Simulation summary

With PBEsol, we obtain for Ca substituting for Sc in ScIn3O6 (R3) (1 in 4) a net spin moment of the cell of 0.997 μB and a largest spin moment on one atom of 0.064 μB.
Calculations on a sheet of InTeI (P21/c) (1 layer) with PET-OMat-S+D3(BJ) (machine-learned potential) yield a cleavage energy of 0.3 J/m2.
With PBE, we obtain for N substituting for O in PbSiO3 (Pm-3m) (1 in 24) a substitution energy of 4.4 eV.
Calculations on beta-BaZn<sub>2</sub>P<sub>2</sub> with optB88-vdW (remark: doubtful) yield a density of states within about 0.2 eV of the Fermi level of 0.038 states/eV per atom.
Calculations on In incorporated on the Ga sublattice in gallium(III) phosphide (GaP) (R-3m, no. 166) (substituted fraction x = 1/26) with MACE-MPA-0+D3(BJ) (machine-learned potential) yield a substitution energy of 0.7 eV.
Calculations on the (11-20) facet of ordered Na<sub>1.5</sub>Li<sub>1.5</sub>Bi (P-6m2, no. 187) (thickness t = 5.2 Å) with PBE yield a surface energy of 0.3 J/m2.
Calculations on Ta incorporated on the Th sublattice in C15 ThIr<sub>2</sub> (substituted fraction x = 1/8) with r2SCAN yield a lattice constant a of 7.634 Å, a mean distance from the doped site to its 16 nearest neighbours of 3.121 Å and a change in volume per atom of -1.569 %.
Calculations on a (110) film of cobalt disilicide (CoSi<sub>2</sub>) (ca. 9 Å thick, outermost silicon exchanged for tungsten) with r2SCAN (remark: doubtful) yield a work function of 5.1 eV.
With PBE, we obtain for ordered Si<sub>0.5</sub>Ge<sub>0.5</sub>O<sub>2</sub> (P2<sub>1</sub>, no. 4) a volume of 16 Å³/atom.
With r2SCAN, we obtain for the (010) surface of Na2CuO2 (Immm) (6.8 Å film) a calculated band gap of 0.0 eV.
Calculations on In2GaAlN4 (P3m1) with r2SCAN yield a calculated widest gap near the Fermi level of 1.006 eV and a calculated gap between filled and empty levels of 1.006 eV.
In the lab, ThPd3 (P63/mmc) shows a formation enthalpy of -344 kJ/mol (give or take 0.033, by high-temperature direct synthesis calorimetry). With MACE-MPA-0 (machine-learned potential), we obtain for D024 ThPd<sub>3</sub> an energy of formation of -0.9 eV/atom.
Calculations on Zn incorporated on the Li sublattice in LiAg<sub>3</sub> (P6<sub>3</sub>/mmc, no. 194) (25% Zn doping, +3% biaxial strain in the (0001) plane) with PBEsol (remark: doubtful) yield a density of states within about 0.4 eV of the Fermi level of 0.260 states/eV per atom.
Calculations on a neutral Sb antisite on the P site (site 2 of 2) in Ga<sub>3</sub>P<sub>2</sub>Sb (P3m1, no. 156) (simulation box of 24 atoms) with PBE+D3 yield a density of states within about 0.4 eV of the Fermi level of 0.049 states/eV per atom.
Experiment gives KTa0.5Nb0.5O3 (alloy) a band gap of 3.6 eV. With HSE06@PBE, we obtain for K<sub>2</sub>TaNbO<sub>6</sub> (Fm-3m, no. 225) a calculated band gap of 3.6 eV.
With PBEsol, we obtain for Hf incorporated on the Sc sublattice in ScCuSi (P31m, no. 157) (substituted fraction x = 1/9) a lattice constant a of 6.323 Å, a lattice constant c of 3.908 Å, a mean distance from the doped site to its 15 nearest neighbours of 2.966 Å and a change in volume per atom of -0.274 %.